First-principles data

Compound	Symmetry	System	experiment	Theory	Remark	Result
Co2PtNi2Al5	P4mm, No. 99	neutral point defect Al_Ni (site 1 of 2), 40-atom simulation cell, with respect to the elemental phases	-	LDA	doubtful: it includes the strain energy of another functional's geometry	formation enthalpy 1.9 eV
MnFe2Ni9	Cmmm, No. 65	point defect Ag_Ni (site 4 of 4), 11.1% Ag doping	-	r2SCAN	-	DOS within ~0.4 eV of E_F 0.596 states/eV per atom; spin polarization near E_F -50.20 %; net spin magnetisation per cell 15.39 μ_B; max. atomic spin moment m_s 3.812 μ_B
Sn3O4	P21/c, No. 14	point defect Cu_Sn (6-fold site), site fraction 1/12	-	PBE0-1/3	-	computed energy gap between occupied and unoccupied states 0.000 eV; net spin magnetisation per cell 1 μ_B; max. atomic spin moment m_s 0.857 μ_B
Mg5Pt3	P-1, No. 2	neutral point defect Va_Mg (site 3 of 3), 32-site supercell, μ_Pt at the Pt-rich limit	-	PBEsol	-	formation enthalpy 1.1 eV
(11-20) InB3N4 surface	P3m1, No. 156	film thickness 6.9 Å	-	HSE06	-	γ_surf -0.9 J/m²
ordered Hf0.8Zr0.2S1.6Te0.4	-	neutral point defect Zr_Hf (5-fold site) in a sheet, 30-atom supercell	-	HSE06	-	ionization energy 5.5 eV
YSc2Pd3	P4/mmm, No. 123	-	-	HSEsol	-	computed band gap E_g 0.0 eV
(110) VNi2Zn surface	P4/mmm, No. 123	film thickness 7.2 Å	-	HSE06	doubtful: it includes the strain energy of another functional's geometry	γ_surf 2.2 J/m²
Ca2Ni12P7	P-6, No. 174	point defect S_P (9-fold site), site fraction 1/14	-	HSE06	-	DOS within ~0.4 eV of E_F 0.361 states/eV per atom
KPb2C2O6F	P63/mmc	sheet, 2 layers	-	r2SCAN+D3(BJ)	-	electron affinity (EA) 1.9 eV
CdHg5Se6	P31m, No. 157	-	-	PBEsol	-	ΔH_f -0.3 eV per atom
Mg2ScCd	I4/mmm	-	-	PBEsol	-	DOS within ~0.4 eV of E_F 0.534 states/eV per atom
(010) RbTlCdSe2 surface	C2/m, No. 12	film thickness 4.4 Å	-	PBEsol+D3(BJ)	-	ionization energy 3.9 eV
ordered Al0.5Ga0.5P0.75Sb0.25	Cm, No. 8	-	-	HSE06	-	computed band gap E_g 0.7 eV
NiAl	P213, No. 198	-	NiAl (Pm-3m): volume = 11.96 Å³/atom (diffraction)	MACE-MPA-0 (machine-learned potential)	-	volume per atom 12 A^3/atom
Hf3NbCN2	Imm2	-	-	r2SCAN+SOC	-	DOS within ~0.2 eV of E_F 0.398 states/eV per atom
Sc4SnSbTe2	P2/m, No. 10	-	-	HLE17	-	DOS within ~0.4 eV of E_F 0.526 states/eV per atom
Ca2LaYGa4Si3Ge	Cm	-	-	r2SCAN+SOC	doubtful: it includes the strain energy of another functional's geometry	alloy formation enthalpy from the C2/m parent compounds Ca2LaYGa4Si4 and Ca2LaYGa4Ge4 2.402 meV/atom
(11-20) Y3PS2 surface	P-3m1, No. 164	film thickness 3.9 Å	-	r2SCAN	-	γ_surf 1.3 J/m²
(010) MgCdZnS3 surface	Imm2, No. 44	film thickness 7.9 Å	-	PBEsol	-	γ_surf 0.5 J/m²
BiRhBr6	C2, No. 5	free-standing 2D crystal, 3L	-	r2SCAN+D3(BJ)	-	energy of cleavage 0.2 J/m²
Mn6ZnGeN2	P4/mmm, No. 123	neutral point defect Va_N, 40-atom simulation cell, with respect to the elemental phases	-	r2SCAN	-	formation enthalpy 1.6 eV
OsRu2Pd4	C2/m	-	-	r2SCAN+SOC	doubtful: it includes the strain energy of another functional's geometry	ΔH_f 0.2 eV per atom
Na2Li2SrP2	R-3m, No. 166	neutral point defect Va_P, 49-atom simulation cell, with respect to the elemental phases	-	MACE-MPA-0+D3(BJ) (machine-learned potential)	-	formation enthalpy 3.2 eV
Ca2ZnO3	Immm	-	-	HSE06	-	cell length a 3.253 Å; unit cell dimension b 4.704 Å; lattice parameter c 9.722 Å
Cs2LiSb	Cmcm, No. 63	point defect Se_Sb, site fraction 1/8	-	HSE06	-	computed largest E_g near the Fermi energy 1.218 eV; computed energy gap between occupied and unoccupied states 0.000 eV
β-PbO2	P42/mnm	Rh substituting for Pb, 1 in 8	-	MACE-MPA-0+D3(BJ) (machine-learned potential)	-	substitutional energy 0.8 eV
CuSO4	P-42c	neutral Cu vacancy, 24-atom cell	-	r2SCAN	-	DOS within ~0.4 eV of E_F 0.141 states/eV per atom; spin polarization near E_F -51.78 %; net spin magnetisation per cell 5 μ_B; max. atomic spin moment m_s 0.876 μ_B
RhNi2Zn3	P4/mmm, No. 123	-	-	HSE06	-	computed band gap E_g 0.0 eV
Ta10W8CoRu	I4/mmm	-	-	r2SCAN	-	volume per atom 16 A^3/atom
BaPd2SnSb	P4/nmm	(100) surface, 7.0 Å film	-	MS-PBEl	-	computed band gap E_g 0.0 eV
MoRh2Cu	I4/mmm, No. 139	-	-	SevenNet-l3i5 (machine-learned potential)	-	G_VRH 51.35 GPa; isotropic Young's modulus in the Voigt–Reuss–Hill (VRH) scheme 142.1 GPa; elastic stiffness c11 224.1 GPa; elastic stiffness c12 171.9 GPa; elastic stiffness c13 200.1 GPa; elastic stiffness c33 275.0 GPa